Compound	Symmetry	System	Method	Remark	Result	experimental value
ReTe2 (rhenium ditelluride)	#205	(110) facet, 4.6-Å-thick slab	PET-OMAD-S (machine-learned potential)	-	surface energy 0.81 J/m^2	-
Hg6STe5	#156	neutral S antisite on the Hg site (site 1 of 6), 36 atoms/cell	DFT-PBEsol	-	average outward displacement of the defect's nearest neighbors -0.026 angstrom; largest displacement magnitude among host-lattice atoms 0.559 angstrom	-
chalcopyrite silver indium telluride(110)	-	4.5-Å-thick slab	DFT-PBE	-	valence band maximum below the vacuum level 5.42 eV	-
Sn6C5Ge	#156	-	r2SCAN+rVV10	-	density of electronic states g(E) within roughly 0.4 eV on either side of the Fermi level 0.116 states/eV per atom	-
CaHfO2F2(11-20)	#160	7.4-Å-thick slab	HSE06@PBE	-	computed minimum direct band gap 5.707 eV	-
In2Te2S	Cm	(010) surface, 6.4 Å film	DFT-PBE	-	average nearest-neighbor distance 2.588 angstrom; separation of the film's two opposite outermost atomic planes 7.327 angstrom; minimum distance between any two atoms 2.393 angstrom	-
rock-salt tantalum monocarbide(001)	#225	11.2-Å-thick slab	DFT-PBE	doubtful: it includes the strain energy of another functional's geometry	surface energy 1.50 J/m^2	TaC (phase not stated): mean surface energy = 1.29 J/m² (1373 K)
TiIrO4(100)	#65	6.4-Å-thick slab	vdW-DF-cx	-	work function 5.74 eV	-
In2AlP2Sb	#44	-	DFT-r2SCAN	-	a-axis lattice constant 4.203 angstrom; lattice parameter b 4.251 angstrom; unit cell dimension c 17.97 angstrom; crystallographic density Dx 4.555 g/cc; average nearest-neighbor distance 2.536 angstrom; minimum distance between any two atoms 2.441 angstrom	-
Pt5Ni3Ge2Si6	#6	neutral Si vacancy (site 6 of 6), 32 atoms/cell	DFT-PBE	-	average outward displacement of the defect's nearest neighbors 0.022 angstrom; largest displacement magnitude among host-lattice atoms 0.150 angstrom	-
SiO2 (silicon dioxide)	#4	(100) facet, 4.3-Å-thick slab	PBE0@PBE	-	valence band maximum below the vacuum level 10.13 eV	SiO2 (amorphous): ionisation energy = 9.4 eV
sperrylite (platinum diarsenide)	-	Pd atom occupying a Pt lattice site, substituted fraction x = 1/8	DFT-r2SCAN	-	a-axis lattice constant 6.010 angstrom; ⟨dNN⟩ (dopant site, 6-fold coordination) 2.511 angstrom; relative change in volume per atom 0.095 %	-
GeS (germanium monosulfide)	#160	(11-20) facet, 16.9-Å-thick slab	BLYP	-	valence band maximum below the vacuum level 4.36 eV	GeS (orthorhombic (GeS-type, Pnma)): ionisation energy = 5.7 eV (photoemission)
Hg	Im-3m	(001) surface, 3.8 Å film	WC	-	computed minimum direct band gap 1.642 eV	-
Hf2N2ClBr	#160	-	PBE+D3(BJ)	-	electron effective mass 0.96 m₀	-
MnTaSe2Te2	#187	-	rVV10	not the ground state	density of electronic states g(E) within roughly 0.4 eV on either side of the Fermi level 0.662 states/eV per atom; electron spin polarization in an energy window around EF -7.50 %; highest spin moment of any atom 2.688 μ_B	-
TiNb2MoN4	#164	-	DFT-PBEsol	-	density of electronic states g(E) within roughly 0.4 eV on either side of the Fermi level 0.382 states/eV per atom	-
LiCoPO4 (lithium cobalt phosphate)	#82	(100) facet, 4.8-Å-thick slab	WC	doubtful: it includes the strain energy of another functional's geometry	surface energy 0.70 J/m^2	-
Ga5N4As	#8	-	PET-MAD-S 1.6 (machine-learned potential)	-	mean atomic volume 13.1 Å^3/atom	-
Li2TaNbO6	#148	-	PBE0@PBE	-	computed band-gap energy 5.49 eV	-
LaY3Al4O12	#229	-	DFT-PBE	-	electron effective mass 0.50 m₀	-
In2AsSb	R3m	neutral In-on-As antisite (site 1 of 2), 32-atom cell	DFT-PBEsol	-	M_tot per cell 0.067 μ_B; highest spin moment of any atom 0.007 μ_B	-
Ge2BiSb3Te8	#6	-	DFT (LDA)	doubtful: the gap is so narrow that the bands may be inverted	electron effective mass 0.12 m₀	-
CsCl-type potassium chloride	-	-	PET-OMat-S (machine-learned potential)	-	mean atomic volume 28.3 Å^3/atom	KCl (Fm-3m): volume = 31.15 Å³/atom (diffraction)
Ti3NbCo8	#115	-	DFT-PBEsol	-	density of electronic states g(E) within roughly 0.4 eV on either side of the Fermi level 1.419 states/eV per atom	-
Co2InSb	#4	-	DFT-PBEsol	-	density of electronic states g(E) within roughly 0.2 eV on either side of the Fermi level 0.603 states/eV per atom	-
ScGa2AlO6	#146	neutral Ga antisite on the Al site, 40-site supercell, all Δμ = 0 relative to the elemental phases	MACE-MPA-0 (machine-learned potential)	-	formation energy 2.91 eV	-
InGaAlP3	P3m1	(11-20) surface, 7.9 Å film	MS2	-	EA 4.11 eV	-
güggenite (MgCu2O3)	-	(010) facet, 9.5-Å-thick slab	MACE-MPA-0 (machine-learned potential)	-	surface energy 1.15 J/m^2	-
FeB (iron monoboride)	#141	-	DFT-PBEsol	-	a-axis lattice constant 2.902 angstrom; unit cell dimension c 14.79 angstrom; crystallographic density Dx 7.108 g/cc; average nearest-neighbor distance 1.954 angstrom; minimum distance between any two atoms 1.791 angstrom	FeB (Pnma): density = 6.75 g/cm³
In3As2Sb	#119	neutral As self-interstitial, 30-site supercell, all Δμ = 0 relative to the elemental phases	DFT-r2SCAN	doubtful: it includes the strain energy of another functional's geometry	formation energy 2.62 eV	-
NbTaTi2Si4	Pmmm	neutral Nb-on-Si antisite (site 2 of 2), 32-atom cell	DFT-PBEsol	-	density of electronic states g(E) within roughly 0.4 eV on either side of the Fermi level 0.585 states/eV per atom	-